Bi2FeGaO6 [#1], temperature: 300 by DFT-HSE06 (remark: without scattering by spins) -> lattice thermal conductivity in its best direction at 300 K by the Boltzmann equation in HSE06 3.47 W/(m K), mean lattice thermal conductivity with one isotope of each element at 300 K by the Boltzmann equation in HSE06 2.51 W/(m K), lattice thermal conductivity along a at 300 K by the Boltzmann equation in HSE06 2.47 W/(m K), lattice thermal conductivity along b at 300 K by the Boltzmann equation in HSE06 2.29 W/(m K), lattice thermal conductivity along c at 300 K by the Boltzmann equation in HSE06 2.25 W/(m K)
ZnAs [#61], temperature: 300 by DFT-HSE06 -> lattice thermal conductivity in its best direction at 300 K by the Boltzmann equation in HSE06 3.38 W/(m K), mean lattice thermal conductivity with one isotope of each element at 300 K by the Boltzmann equation in HSE06 3.14 W/(m K), share of the heat-carrying phonons' scattering that is by four-phonon collisions at 300 K by the Boltzmann equation in HSE06 8.4 %, free path beyond which half of the heat is carried at 300 K by the Boltzmann equation in HSE06 87.1 nm, lattice thermal conductivity along a at 300 K by the Boltzmann equation in HSE06 2.72 W/(m K), lattice thermal conductivity along b at 300 K by the Boltzmann equation in HSE06 3.27 W/(m K); vs measured: thermal conductivity = 2 W/(m K) (295 K, total conductivity measured at 2-400 K)
Sb2Te3 [#166], temperature: 300 by HSE06+D3 -> lattice thermal conductivity in its best direction at 300 K by the Boltzmann equation in HSE06 2.39 W/(m K), mean lattice thermal conductivity with one isotope of each element at 300 K by the Boltzmann equation in HSE06 2.05 W/(m K), share of the heat-carrying phonons' scattering that is by four-phonon collisions at 300 K by the Boltzmann equation in HSE06 8.2 %, free path beyond which half of the heat is carried at 300 K by the Boltzmann equation in HSE06 11.5 nm, lattice thermal conductivity along a at 300 K by the Boltzmann equation in HSE06 2.39 W/(m K), lattice thermal conductivity along b at 300 K by the Boltzmann equation in HSE06 2.39 W/(m K); vs measured: thermal conductivity = 0.96 W/(m K) (single crystal, in the basal plane, 298 K, lattice part, p-type)
LiCuO [#139], temperature: 300 by DFT-HSE06 -> lattice thermal conductivity in its best direction at 300 K by the Boltzmann equation in HSE06 7.65 W/(m K), mean lattice thermal conductivity with one isotope of each element at 300 K by the Boltzmann equation in HSE06 7.19 W/(m K), share of the heat-carrying phonons' scattering that is by four-phonon collisions at 300 K by the Boltzmann equation in HSE06 10.7 %, free path beyond which half of the heat is carried at 300 K by the Boltzmann equation in HSE06 46.3 nm, lattice thermal conductivity along a at 300 K by the Boltzmann equation in HSE06 7.65 W/(m K), lattice thermal conductivity along b at 300 K by the Boltzmann equation in HSE06 7.65 W/(m K)
half-Heusler HfNiSn [F-43m], temperature: 300 by DFT-HSE06 -> lattice thermal conductivity in its best direction at 300 K by the Boltzmann equation in HSE06 18.84 W/(m K), mean lattice thermal conductivity with one isotope of each element at 300 K by the Boltzmann equation in HSE06 19.77 W/(m K), share of the heat-carrying phonons' scattering that is by four-phonon collisions at 300 K by the Boltzmann equation in HSE06 3.4 %, free path beyond which half of the heat is carried at 300 K by the Boltzmann equation in HSE06 70.2 nm, lattice thermal conductivity along a at 300 K by the Boltzmann equation in HSE06 18.84 W/(m K), lattice thermal conductivity along b at 300 K by the Boltzmann equation in HSE06 18.84 W/(m K); vs measured: thermal conductivity = 7 W/(m K) (MgAgAs type, 298 K, approximate value)
YSc2N3 [P-3m1] by DFT-HSE06 -> lattice thermal conductivity in its best direction at 300 K by the Boltzmann equation in HSE06 16.77 W/(m K)
CuNbO3F [#2], temperature: 300 by DFT-HSE06 (remark: without scattering by spins) -> lattice thermal conductivity in its best direction at 300 K by the Boltzmann equation in HSE06 7.15 W/(m K), mean lattice thermal conductivity with one isotope of each element at 300 K by the Boltzmann equation in HSE06 5.43 W/(m K), lattice thermal conductivity along a at 300 K by the Boltzmann equation in HSE06 5.05 W/(m K), lattice thermal conductivity along b at 300 K by the Boltzmann equation in HSE06 4.48 W/(m K), lattice thermal conductivity along c at 300 K by the Boltzmann equation in HSE06 6.02 W/(m K)
SiO2 [#122] by DFT-HSE06 -> lattice thermal conductivity in its best direction at 300 K by the Boltzmann equation in HSE06 8.70 W/(m K)
Na2GeO3 [#36] by DFT-HSE06 -> lattice thermal conductivity in its best direction at 300 K by the Boltzmann equation in HSE06 5.16 W/(m K)
Mg4TiN4 [#63], temperature: 300 by DFT-HSE06 -> lattice thermal conductivity in its best direction at 300 K by the Boltzmann equation in HSE06 14.89 W/(m K), mean lattice thermal conductivity with one isotope of each element at 300 K by the Boltzmann equation in HSE06 13.82 W/(m K), share of the heat-carrying phonons' scattering that is by four-phonon collisions at 300 K by the Boltzmann equation in HSE06 3.4 %, free path beyond which half of the heat is carried at 300 K by the Boltzmann equation in HSE06 57.1 nm, lattice thermal conductivity along a at 300 K by the Boltzmann equation in HSE06 11.88 W/(m K), lattice thermal conductivity along b at 300 K by the Boltzmann equation in HSE06 14.04 W/(m K)
Ge2Te3 [#2], temperature: 300, grain: 20 by HSE06+D3 -> lattice thermal conductivity in its best direction at 300 K by the Boltzmann equation in HSE06 1.62 W/(m K), mean lattice thermal conductivity with one isotope of each element at 300 K by the Boltzmann equation in HSE06 1.13 W/(m K), share of the heat-carrying phonons' scattering that is by four-phonon collisions at 300 K by the Boltzmann equation in HSE06 10.7 %, free path beyond which half of the heat is carried at 300 K by the Boltzmann equation in HSE06 11.4 nm, lattice thermal conductivity along a at 300 K by the Boltzmann equation in HSE06 1.07 W/(m K), lattice thermal conductivity along b at 300 K by the Boltzmann equation in HSE06 1.61 W/(m K)
Mg2GaAsN4 [#31] by DFT-HSE06 -> lattice thermal conductivity in its best direction at 300 K by the Boltzmann equation in HSE06 68.24 W/(m K)
Cu2AlBS4 [I-4] by DFT-HSE06 -> lattice thermal conductivity in its best direction at 300 K by the Boltzmann equation in HSE06 6.91 W/(m K)
stannite-type Ag2ZnSnS4, temperature: 300 by DFT-HSE06 -> lattice thermal conductivity in its best direction at 300 K by the Boltzmann equation in HSE06 2.30 W/(m K), mean lattice thermal conductivity with one isotope of each element at 300 K by the Boltzmann equation in HSE06 2.11 W/(m K), share of the heat-carrying phonons' scattering that is by four-phonon collisions at 300 K by the Boltzmann equation in HSE06 29.1 %, free path beyond which half of the heat is carried at 300 K by the Boltzmann equation in HSE06 25.2 nm, lattice thermal conductivity along a at 300 K by the Boltzmann equation in HSE06 2.30 W/(m K), lattice thermal conductivity along b at 300 K by the Boltzmann equation in HSE06 2.30 W/(m K)
NdAgO2 [#166] by DFT-HSE06 -> lattice thermal conductivity in its best direction at 300 K by the Boltzmann equation in HSE06 18.42 W/(m K)
CaMg2Bi2 [#164] by DFT-HSE06 -> lattice thermal conductivity in its best direction at 300 K by the Boltzmann equation in HSE06 4.59 W/(m K)